Computed values

According to hybrid DFT (HSE06), Cl9Mn2PdTl3 (space group P-3m1, #164) has a calculated minimum vertical gap between the valence and conduction bands of 2.27 eV. At the hybrid DFT (HSE06) level, Cs3Pr2YSe6 (space group C2/m) (remark: 4f levels left out) shows a calculated minimum vertical gap between the valence and conduction bands of 2.96 eV. At the hybrid DFT (HSE06) level, Au3Sb4Y3 (space group I-43d, #220) shows a calculated minimum vertical gap between the valence and conduction bands of 1.11 eV, a calculated band gap including spin-orbit coupling of 0.89 eV and a calculated Eg^dir (with SOC) of 0.98 eV. According to r²SCAN+U, CuMgO8S2 (space group P21/c, #14) has a calculated minimum vertical gap between the valence and conduction bands of 2.34 eV. At the r²SCAN+rVV10 level, C15H11F2NO (space group P-1, #2) shows a calculated minimum vertical gap between the valence and conduction bands of 2.52 eV. At the r²SCAN+rVV10 level, Cs3I8Rb3Sr (space group R-3m, #166) shows a calculated minimum vertical gap between the valence and conduction bands of 4.50 eV and a calculated band gap including spin-orbit coupling of 4.19 eV. According to hybrid DFT (HSE06), C24H48N2O2 (space group P-1, #2) has a calculated minimum vertical gap between the valence and conduction bands of 6.01 eV and a calculated band gap including spin-orbit coupling of 5.99 eV. According to hybrid DFT (HSE06), AgCl6MnV (space group P-31c, #163) has a calculated minimum vertical gap between the valence and conduction bands of 2.17 eV. At the hybrid DFT (HSE06) level, HfS5Sc2 (space group Cmcm, #63) shows a calculated minimum vertical gap between the valence and conduction bands of 2.54 eV, a calculated band gap including spin-orbit coupling of 2.36 eV and a calculated Eg^dir (with SOC) of 2.54 eV. At the GW (G0W0@r²SCAN) level, high-temperature BaO3Si shows a calculated minimum vertical gap between the valence and conduction bands of 7.68 eV, a quasiparticle residue at the top of the valence band of 0.79, a CBM quasiparticle weight Z of 0.87, a calculated band gap including spin-orbit coupling of 7.57 eV and a calculated Eg^dir (with SOC) of 7.68 eV. In experiments on Se2Ti (P-3c1), the band gap is 0.09 eV (film, 3 layers, 10 K, ARPES). According to hybrid DFT (HSE06), 2×2×2 charge-density-wave Se2Ti has a calculated minimum vertical gap between the valence and conduction bands of 0.24 eV, a calculated band gap including spin-orbit coupling of 0.13 eV and a calculated Eg^dir (with SOC) of 0.14 eV. According to hybrid DFT (HSE06), ZnGeSe2 (space group P3m1) has a calculated minimum vertical gap between the valence and conduction bands of 1.87 eV and a calculated band gap including spin-orbit coupling of 1.58 eV. At the DFT (r2SCAN) level, KO8P2Pa (space group P-3, #147) shows a calculated minimum vertical gap between the valence and conduction bands of 2.89 eV and a calculated band gap including spin-orbit coupling of 2.73 eV. At the hybrid DFT (HSE06) level, Li2Rb2S4Ti (space group P42/mcm, #132) shows a calculated minimum vertical gap between the valence and conduction bands of 3.37 eV and a calculated band gap including spin-orbit coupling of 3.32 eV. According to DFT (r2SCAN), Cs5Au4Cl (space group Immm) has a calculated minimum vertical gap between the valence and conduction bands of 2.62 eV and a calculated band gap including spin-orbit coupling of 2.54 eV. According to hybrid DFT (HSE06), FeHfO6Sr2 (space group C2/m, #12) has a calculated minimum vertical gap between the valence and conduction bands of 0.98 eV. At the hybrid DFT (HSE06) level, CaBeSi2O6 (space group C2/c) shows a calculated minimum vertical gap between the valence and conduction bands of 6.88 eV and a calculated band gap including spin-orbit coupling of 6.83 eV. In the lab, Ag2O (Pn-3m) shows a band gap of 1.4 eV and a band gap of 1.46 eV. At the hybrid DFT (HSE06) level, Ag2O (space group Cmcm, #63) shows a calculated minimum vertical gap between the valence and conduction bands of 1.99 eV and a calculated band gap including spin-orbit coupling of 0.84 eV. According to hybrid DFT (HSE06), InSbSe (space group Cm, #8) has a calculated minimum vertical gap between the valence and conduction bands of 1.29 eV, a calculated band gap including spin-orbit coupling of 1.01 eV and a calculated Eg^dir (with SOC) of 1.19 eV. According to hybrid DFT (HSE06), DyO6Rb3Tm2 (space group C2/m, #12) (remark: 4f levels left out) has a calculated minimum vertical gap between the valence and conduction bands of 5.22 eV. According to hybrid DFT (HSE06), AlCl6MgTl (space group P312, #149) has a calculated minimum vertical gap between the valence and conduction bands of 5.42 eV, a calculated band gap including spin-orbit coupling of 4.92 eV and a calculated Eg^dir (with SOC) of 4.92 eV. At the hybrid DFT (HSE06) level, F8Li2NpSc (space group C2, #5) shows a calculated minimum vertical gap between the valence and conduction bands of 3.55 eV. At the hybrid DFT (HSE06) level, F6MoRbSn (space group Imma, #74) shows a calculated minimum vertical gap between the valence and conduction bands of 3.16 eV. According to hybrid DFT (HSE06), InPRb2 (space group Amm2, #38) has a calculated minimum vertical gap between the valence and conduction bands of 0.74 eV and a calculated band gap including spin-orbit coupling of 0.69 eV.